## Ti2HfCN2 (P-3m1), (10-10) surface, 8.0 Å film
GGA-PBEsol results
density of states within about 0.2 eV of the Fermi level: 0.403 states/eV per atom

## Fe2VSe4 (C2/m), sheet, 2 layers
rev-vdW-DF2 results
density of states within about 0.2 eV of the Fermi level: 0.678 states/eV per atom
spin polarisation near the Fermi level: -9.17 %
largest spin moment on one atom: 2.325 μB

## chalcopyrite-type zinc tin antimonide, (110) facet, 9.0 Å film
GGA-PBE results
mean distance to the nearest neighbour: 2.714 Å
distance between the film's outermost nuclei: 7.383 Å
shortest distance between two atoms: 2.643 Å

## cubic disodium tungstate
DFT-LDA results
calculated widest gap near the Fermi level: 4.698 eV
calculated gap between filled and empty levels: 4.698 eV

## Mg4Ag5Cd (#123), (110) facet, 7.1 Å film
GGA-PBE results
work function: 4.0 eV

## niobium mononitride (#109), (110) facet, 13.4 Å film
GGA-PBE results
surface energy: 2.7 J/m²

## MgCd4HgSe4S2 (#8)
GGA-PBEsol results
volume: 27 Å³ per atom

## Ta2AsP (Imm2), (010) surface, 3.4 Å film
GGA-PBEsol results
electron affinity: 4.8 eV

## BiTaSe4 (#8)
PBE+D3(BJ) results
volume: 25 Å³ per atom

## gamma-MoC (P-6m2), (11-20) surface, 5.8 Å film
GGA-PBEsol results
remark: doubtful: it includes the strain energy of another functional's geometry
surface energy: 3.7 J/m²

## marcasite-type osmium diphosphide, (010) facet, 17.7 Å film
DFT-LDA results
ionization potential: 5.7 eV

## TaVN2 (#44)
GGA-PBEsol results
remark: doubtful: it includes the strain energy of another functional's geometry
formation energy: -1.6 eV per atom

## TiMoAl4 (#12), (001) facet, 6.0 Å film
GGA-PBEsol results
work function: 4.2 eV

## Al2NP (P3m1), (11-20) surface, 6.9 Å film
DFT-LDA results
remark: doubtful: it includes the strain energy of another functional's geometry
surface energy: 0.7 J/m²

## W2Mo (C2/m), (100) surface, 9.5 Å film
GGA-PBE results
work function: 4.0 eV

## hcp palladium, (10-10) facet, 9.6 Å film
BLYP results
surface energy: 0.9 J/m²
observed: Pd (fcc, Fm-3m): mean surface energy = 2.1 J/m²

## zinc-blende GaN (F-43m), neutral Ga vacancy, 32-atom cell
GGA-PBEsol results
net spin moment of the cell: 3 μB
largest spin moment on one atom: 0.444 μB

## lanthanum yttriate (#156), (11-20) facet, 3.8 Å film
GGA-PBEsol results
surface energy: 1.0 J/m²

## NiW, (110) thin film, about 9 Å thick, with Ru for the outermost W
GGA-PBEsol results
density of states within about 0.2 eV of the Fermi level: 1.061 states/eV per atom

## Cs2TlInI4 (P2/m)
GGA-PBE results
density: 4.348 g/cm³
mean distance to the nearest neighbour: 3.670 Å
mean distance from Tl to its 6 nearest neighbours: 3.612 Å
mean distance from In to its 6 nearest neighbours: 3.598 Å

## Sc2YInO6 (#146)
GGA-PBEsol results
transverse speed of sound in a polycrystal: 3.634 km/s
elastic Debye temperature: 522.5 K

## Cs2HgO2 (#139), (110) facet, 9.6 Å film
GGA-PBE results
mean distance to the nearest neighbour: 2.339 Å
distance between the film's outermost nuclei: 6.382 Å
shortest distance between two atoms: 1.988 Å

## InCr3O4Cl4 (Pmm2), sheet, 1 layer
LDA+U results
remark: doubtful
ionization potential: 6.6 eV

## WMoS4 (#51), two-dimensional structure, 1 layer
HSE06@PBE results
calculated smallest direct gap: 2.372 eV
observed: bulk WMoS4 (alloy, P63/mmc): smallest direct gap = 1.92 eV (80 K, reflectance)